Crystal	Symmetry	Case	Functional	Remark	Result	experiment
Ag2VAsO6	P-1	-	DFT (r2SCAN)	-	volume 13 Å³ per atom	-
rutile-type RuO2	-	+3% biaxial strain in the (110) plane	optB88-vdW	-	density of states within about 0.2 eV of the Fermi level 0.611 states/eV per atom	-
cubic LaAlCl6	Fm-3m	-	PBEsol+SOC	without LO-TO splitting	highest zone-center phonon frequency 350 cm⁻¹	-
tetragonal In2PAs	I-42d	-	B3PW91	-	calculated smallest direct gap 1.097 eV	-
SrPb5Te6	C2/m	at 3 GPa	hybrid DFT (HSE06)	-	calculated smallest direct gap 1.461 eV	-
2H β-GaSe	-	+1.5% uniaxial strain along [1-100]	r²SCAN+D3(BJ)	without LO-TO splitting	highest zone-center phonon frequency 308 cm⁻¹	unstrained GaSe (hexagonal layered (beta), P63/mmc): highest zone-centre phonon = 306.4 cm⁻¹ (single crystal, Raman scattering)
hexagonal Ag5Sn	P-62m	+1% biaxial strain in the (0001) plane	DFT-PBEsol	-	lowest optical phonon at the zone centre (negative if imaginary) 69.65 cm⁻¹	-
MoRu3Al2	P4/mmm	-	DFT (LDA)	-	formation energy -0.5 eV per atom	-
monoclinic CsRbSnBrCl3I2	C2	-	DFT-PBEsol	doubtful: the cell and its end members may not have kept one structure	energy of mixing from Cs2SnBrCl3I2 and Rb2SnBrCl3I2 in the Fmm2 structure -2.508 meV/atom	-
orthorhombic MnPtNi4	Cmmm	+0.75% uniaxial strain along [100]	DFT-PBEsol	-	density of states within about 0.2 eV of the Fermi level 1.046 states/eV per atom; spin polarisation near the Fermi level -32.11 %; largest spin moment on one atom 3.280 μB; energy relative to the unstrained cell 0.379 meV/atom; uniaxial stress, positive in tension 1.390 GPa	-
monoclinic TaNbW8Mo2	Cm	-	PET-OMAD-S (machine-learned potential)	-	volume 16 Å³ per atom	-
Ta2Mo	P-3m1	-	BEEF-vdW	-	lowest optical phonon at the zone centre (negative if imaginary) 116.4 cm⁻¹	-
monoclinic BaSrZn4O6	C2/m	-	rigid-ion Morse (force field)	-	bulk modulus 121 GPa	-
γ-MoNi3	-	-	DFT (r2SCAN)	-	lowest optical phonon at the zone centre (negative if imaginary) 141.9 cm⁻¹	-
AuSi2P3	Imm2	-	PBEsol+D3(BJ)	-	volume 18 Å³ per atom	-
tetragonal BeZnSnPbSb4	I-4	-	PET-OMat-S (machine-learned potential)	without LO-TO splitting	highest zone-center phonon frequency 464 cm⁻¹	-
Mg2Zn3Se5	I-4m2	-	DFT (r2SCAN)	-	lowest optical phonon at the zone centre (negative if imaginary) 45.67 cm⁻¹; mean electronic relative permittivity 5.431; long-wavelength refractive index (mean over directions) 2.330	-
monoclinic KRbAl2Se4	Pm	-	DFT (r2SCAN)	-	density 3.005 g/cm³; mean distance to the nearest neighbour 2.643 Å; lattice constant a 6.978 Å; lattice constant b 6.077 Å; lattice constant c 7.247 Å; β of the conventional cell 117.3 °	-
rhombohedral MgHg3SeTe3	R3m	on the lattice of MgCd3SeTe3	DFT (r2SCAN)	-	mean distance to the nearest neighbour 2.765 Å; mean distance from the Hg site to its 4 nearest neighbours 2.806 Å	-
monoclinic Fr2Li3I2Br3	C2/m	-	DFT (r2SCAN)	-	hole mass (harmonic mean over directions) 1.223 m_e; highest zone-centre vibration of the computed cell 336.7 cm⁻¹	-
rhombohedral CuSn2Sb	R-3m	on the lattice of AuSn2Sb	v2-sregTM	-	density of states within about 0.2 eV of the Fermi level 0.517 states/eV per atom; mean Fermi velocity 8.726 10⁵ m/s	-
orthorhombic NiGe	Pmmn	-	SCAN+rVV10	-	density of states within about 0.2 eV of the Fermi level 0.294 states/eV per atom; mean Fermi velocity 6.394 10⁵ m/s	-
YMn2Si2	I4/mmm	on the lattice of ScMn2Si2	DFT (r2SCAN)	doubtful; without LO-TO splitting	highest zone-center phonon frequency 411 cm⁻¹	-
Au2Pb2BiSb	P-4m2	-	SCAN+rVV10	-	volume 27 Å³ per atom	-
monoclinic GaBiS2	P2/c	-	SCAN	-	density of states within about 0.2 eV of the Fermi level 0.112 states/eV per atom	-
FeB	Cmcm	+2.4% biaxial strain in the (001) plane, other dimensions held	mBEEF	-	density of states within about 0.2 eV of the Fermi level 0.507 states/eV per atom; mean Fermi velocity 3.543 10⁵ m/s; spin polarisation near the Fermi level -51.89 %; largest spin moment on one atom 2.058 μB; energy relative to the unstrained cell 15.73 meV/atom; mean in-plane stress, positive in tension 12.70 GPa	unstrained FeB (Pnma): ordered moment = 1.1 μB (for Fe, 4 K, magnetisation)
rhombohedral SrLaNO	R3m	-	DFT (r2SCAN)	doubtful	hole mass (harmonic mean over directions) 1.766 m_e	-
Mg3Pt6Co2Ni	C2/m	-	hybrid DFT (HSE06)	doubtful: the cell isn't fully relaxed	calculated band gap 0.0 eV	-
orthorhombic LaCoNiGa5	Imm2	-	SevenNet-l3i5 (machine-learned potential)	-	formation energy -0.5 eV per atom	-
orthorhombic InGaV2As4	Amm2	-	DFT-PBEsol	-	formation energy 0.1 eV per atom	-
tetragonal BeCu2SnTe4	I-4	-	MACE-MPA-0 (machine-learned potential)	-	shear modulus (Hill average) 21.57 GPa; Young's modulus (Hill average) 56.30 GPa; elastic constant C11 65.64 GPa; elastic constant C12 38.09 GPa; elastic constant C13 39.27 GPa; elastic constant C33 68.42 GPa	-
monoclinic Sr2Mg2Zn2Si3Ge	C2	-	PET-MAD-S 1.6 (machine-learned potential)	without LO-TO splitting	highest zone-center phonon frequency 369 cm⁻¹	-